Simulation summary

Formula  Symmetry  System  measured  Theory  Theoretical energy band gap [eV]
Mg$_{2}$Si  Fm$\bar{3}$m  +4.5% [001]/[110] shear strain  unstrained Mg2Si (Fm-3m): band gap = 0.77 eV (extrapolated to 0 K)  HSE12  0.5
TaWV$_{2}$S$_{8}$  Pmm2  under biaxial strain of +2.4% in the (010) plane, other dimensions fixed  -  DFT-r2SCAN  0.0
SnGeSeTe  R3m  -  -  DFT-r2SCAN  0.5
GaSb  P42/mnm  -  GaSb (zinc blende, F-43m): band gap = 0.81 eV (0 K, temperature-dependent photoluminescence)  GW (G0W0@HSE06)  0.8
SrCuPtSn$_{2}$  I$\bar{4}$m2  in the SrCuPtGe$_{2}$ lattice  -  optB88-vdW  0.0
Pb5SSe3Te  R3m  -  -  DFT-HSE06  0.8
LaGeAl  P$\bar{6}$m2  -  LaGeAl (I41md): band gap = 0 eV (a metal, no gap)  DFT-HSE06  0.0
Pb$_{3}$ZnSTe$_{3}$  Amm2  -  -  DFT-HSE06  1.2